DFT results

[r2SCAN+rVV10] CuCdO2 [#129]: atomic volume = 12.5 Å³ per atom
[MS2] t-zirconium(IV) oxide: atomic volume = 11.1 Å³ per atom [experiment: volume = 11.13 Å³/atom (diffraction)]
[MACE-MPA-0 (machine-learned potential)] InSc6N7 [#71]: atomic volume = 11.7 Å³ per atom
[GGA-PBEsol] Na3SbO3 [#217], external pressure of 3 GPa: atomic volume = 14.3 Å³ per atom
[GGA-PBE] goethite (HFeO2), +2% isotropic strain within the (010) plane: atomic volume = 9.1 Å³ per atom [experiment: unstrained HFeO2 (Pnma): volume = 8.63 Å³/atom (273 K, diffraction)]
[DFT-LDA] B1 sodium fluoride, +1% uniaxial deformation along [110]: atomic volume = 11.5 Å³ per atom [experiment: unstrained NaF (Fm-3m): volume = 12.44 Å³/atom (303 K, diffraction)]
[GGA-PBEsol] CaLa2S4 [I-42d]: atomic volume = 22.4 Å³ per atom
[SevenNet-l3i5 (machine-learned potential)] ordered NbAs0.25P0.75 [#25]: atomic volume = 16.7 Å³ per atom
[GGA-PBEsol] GaAl2BAs4 [#111], -1.2% isotropic strain within the (001) plane: atomic volume = 20.0 Å³ per atom
[PET-OMAD-S (machine-learned potential)] Ni3PtGe2Si2 [#6], external pressure of 3 GPa: atomic volume = 13.0 Å³ per atom
[MACE-MPA-0 (machine-learned potential)] Ni2Pt3Fe5 [#123]: atomic volume = 13.2 Å³ per atom
[WC] NiCuSn2 [Pnnm]: atomic volume = 17.5 Å³ per atom
[MACE-MPA-0 (machine-learned potential)] MnGeSeTe [#160] (remark: not the ground state): atomic volume = 24.0 Å³ per atom
[r²SCAN] zinc pyroarsenate [#12], -2% isotropic strain within the (010) plane: atomic volume = 11.8 Å³ per atom [experiment: unstrained Zn2As2O7 (C2/c): volume = 12.13 Å³/atom (240 K, diffraction)]
[r2SCAN+D3(BJ)] AgNS2 [Imm2]: atomic volume = 17.7 Å³ per atom
[GGA-PBEsol] B2 TiAu [Pm-3m]: atomic volume = 16.8 Å³ per atom [experiment: volume = 17.23 Å³/atom (diffraction)]